DFT results

- Al2AsSb in P-4m2, tetragonal: r2SCAN formation energy from the elements -0.41 eV per atom
- MoS2, atomically thin sheet, in the MoSe2 lattice: PBEsol electron affinity χ 4.82 eV
- CrVAs2 in P-3m1, trigonal: PBEsol density of electronic states g(E) within roughly 0.2 eV on either side of the Fermi level 0.712 states/eV per atom, average Fermi velocity 2.517 10⁵ m/s, spin polarisation in the vicinity of the Fermi level 2.27 %, maximum local spin moment 2.284 μ_B
- NaAgSe in P4/nmm: HSE06 computed bandgap 0.98 eV
- NaCl-type BaSe, P = 2 GPa: AM05 computed bandgap 1.84 eV; vs experiment: BaSe (Fm-3m) at ambient pressure: band gap = 3.58 eV
- Zr3Fe4Sb2 in P-62m, hexagonal, [11-20] axis strained uniaxially by +1.5%: PBEsol volume 16.4 Å³ per atom
- Hg3ZnSe2TeS in Pm, monoclinic, ε_biax = +2% in the (001) plane, all other strains zero: AM05 strain energy Es 7.614 meV/atom, mean in-plane normal stress in the tension-positive convention 2.042 GPa
- Ta2NbBiO10 in Pm: PBE D_calc 6.570 g/cm3, mean NN distance 1.929 Å, cell length a 3.963 Å, lattice constant b 3.911 Å, c 13.43 Å, ∠(a, c) of the conventional cell 90.06 deg
- Ge2SiN4 in Imma, orthorhombic: PBEsol effective mass of electrons 0.39 mₑ
- NiCu3 in R-3m, rhombohedral, biaxially strained by +1% in the (0001) plane: PBE density of electronic states g(E) within roughly 0.2 eV on either side of the Fermi level 0.543 states/eV per atom, average Fermi velocity 5.231 10⁵ m/s, strain energy Es 1.460 meV/atom
- Mn5NiSnGe in Amm2: LDA net magnetization 1.04 μB per atom
- NbWS4, atomically thin sheet: PBEsol formation energy from the elements -1.01 eV per atom
- Pt3Fe in P4/mmm, tetragonal, [100] axis strained uniaxially by +0.8%: MEAM (force field) volume 14.2 Å³ per atom; vs experiment: unstrained Pt3Fe (Pm-3m): volume = 14.42 Å³/atom (diffraction)
- ReAg2Cl6 in R-3, -2.4% biaxial strain in the (0001) plane: PBE maximum local spin moment 1.717 μ_B
- GaAlO3 in Cm, monoclinic, biaxially strained by -3% in the (010) plane: GLLB-SC (remark: doubtful) directional harmonic mean hole mass ⟨1/mh*⟩⁻¹ 1.206 mₑ
- PbAlGeH in P3m1, -1.5% uniaxial strain along [0001]: LDA (VWN) computed bandgap 0.00 eV
- Pb2RuSnO6 in I4/m: r2SCAN computed bandgap 0.00 eV
- orthorhombic PtSi in Pnma, -0.8% uniaxial strain along [001]: PBE cell length a 5.662 Å, lattice constant b 3.644 Å, c 5.945 Å, D_calc 12.09 g/cm3, mean NN distance 2.437 Å, minimum first-shell coordination distance d_min of Si 2.437 Å; vs experiment: PtSi (oP8, Pnma): a = 5.93 Å (on the paper's own axes); unstrained PtSi (orthorhombic, Pnma): density = 12.4 g/cm³ (298 K)
- RuIr in P-6m2, hexagonal, biaxially strained by -1% in the (10-10) plane: PBEsol c 4.264 Å, D_calc 18.05 g/cm3, mean NN distance 2.639 Å, minimum first-shell coordination distance d_min of Ir 2.639 Å, largest Ir–ligand distance in the first coordination shell 2.714 Å, εzz (z normal to the (10-10) plane) 0.644 %
- rock-salt TiC, [001] axis strained uniaxially by +2%: MEAM (force field) strain energy Es 6.233 meV/atom, uniaxial normal stress (compression negative) 9.049 GPa
- Ga4N3P in P3m1, trigonal, ε_biax = -4.5% in the (10-10) plane, all other strains zero: PBE mean NN distance 1.958 Å, minimum first-shell coordination distance d_min of P 2.172 Å, largest P–ligand distance in the first coordination shell 2.273 Å
- SnMoO5 in P2_1/m, monoclinic, ε_biax = +1.6% in the (001) plane, all other strains zero: rev-vdW-DF2 mean NN distance 1.890 Å, minimum first-shell coordination distance d_min of Mo 1.689 Å, largest Mo–ligand distance in the first coordination shell 2.052 Å
- CsTlClBr in P4mm, tetragonal: r2SCAN (remark: doubtful: it includes the strain energy of another functional's geometry) formation energy from the elements -1.63 eV per atom
- ZrO2 in Pca2_1, orthorhombic: PBEsol directional harmonic mean hole mass ⟨1/mh*⟩⁻¹ 1.930 mₑ
- KNaGeF6 in F-43m, cubic, biaxially strained by -0.5% in the (001) plane: PET-MAD-S 1.6+D3(BJ) (machine-learned potential) strain energy Es 0.209 meV/atom, mean in-plane normal stress in the tension-positive convention -0.503 GPa
- hcp Au, biaxially strained by +1.6% in the (11-20) plane: PBE+D3 (remark: without LO-TO splitting) maximum zone-center phonon frequency (no LO-TO splitting) 138 cm⁻¹
- Si5C4Ge in Imm2, orthorhombic, biaxially strained by -1.5% in the (001) plane: PBEsol density of electronic states g(E) within roughly 0.2 eV on either side of the Fermi level 0.101 states/eV per atom, strain energy Es 6.284 meV/atom, mean in-plane normal stress in the tension-positive convention -5.248 GPa
- LaTiNO2 in Pmma, orthorhombic: MACE-MPA-0+D3(BJ) (machine-learned potential) formation energy from the elements -2.89 eV per atom
- TlAlSSe in R3m, rhombohedral, biaxially strained by +0.75% in the (0001) plane: optB88-vdW computed bandgap 0.00 eV
- SnSSe, atomically thin sheet: MS2 (remark: doubtful) IP 6.28 eV
- CoW2Ge3Si3 in I4mm, tetragonal: PET-OMat-S (machine-learned potential) elastic stiffness coefficient c44 37.97 GPa, Hill-averaged Poisson ratio 0.319, speed of sound (longitudinal, polycrystalline) 5.322 km s⁻¹, transverse sound velocity vt of the polycrystalline aggregate 2.745 km s⁻¹, θD from the mean sound velocity 379.0 K
- Ag2MnSnS4 in I-42m, tetragonal, biaxially strained by +2% in the (001) plane: PBEsol (remark: doubtful) density of electronic states g(E) within roughly 0.2 eV on either side of the Fermi level 0.091 states/eV per atom, spin polarisation in the vicinity of the Fermi level 20.55 %